At the MS-B86bl level, CaCu2Al2(100) [I4/mmm] (film 8.3 angstroms in thickness) (remark: doubtful: it includes the strain energy of another functional's geometry) shows a γ_surf of 1.05 J m-2.
According to BEEF-vdW, the (110) surface of Ir3CuAl4 [P4/mmm] (10.5 Å film) (remark: doubtful) has a density of states within about 0.2 eV of the Fermi energy of 0.378 states/eV per atom.
At the HSE06 level, the (001) surface of Rb [I4/mmm] (5.3 Å film) (remark: doubtful) shows a density of states within about 0.2 eV of the Fermi energy of 1.173 states/eV per atom.
According to PET-OMat-S (machine-learned potential), Co4IrPtCu4Al6 [Fmm2] has an isotropic aggregate VS of 2.526 km/s and a ΘD (elastic) of 363.8 K.
Measurements on undoped SiO2 (P42/mnm) find an optical gap of 8.75 eV (single crystal, 290 K, optical absorption threshold). At the r²SCAN+D3(BJ) level, a neutral O vacancy (V_O) in stishovite (SiO2) (24-atom supercell) shows a theoretical largest energy gap near the Fermi level of 4.245 eV and a theoretical E_gap (HOMO-LUMO) of 4.245 eV.
According to AM05, a neutral Ge vacancy (V_Ge) in BaMg4Ge2Si [P4/mmm] (32-atom supercell) has a density of states within about 0.4 eV of the Fermi energy of 0.200 states/eV per atom.
According to r2SCAN, W2Co(101) [I4/mcm] (film 9.2 angstroms in thickness) has a density of states within about 0.2 eV of the Fermi energy of 0.931 states/eV per atom.
According to r2SCAN, a substitutional Sb impurity at the Bi site (Sb_Bi) in La3Cu3Bi4 [I-43d] (1 out of 16) has a substitution energy E_sub of -0.46 eV.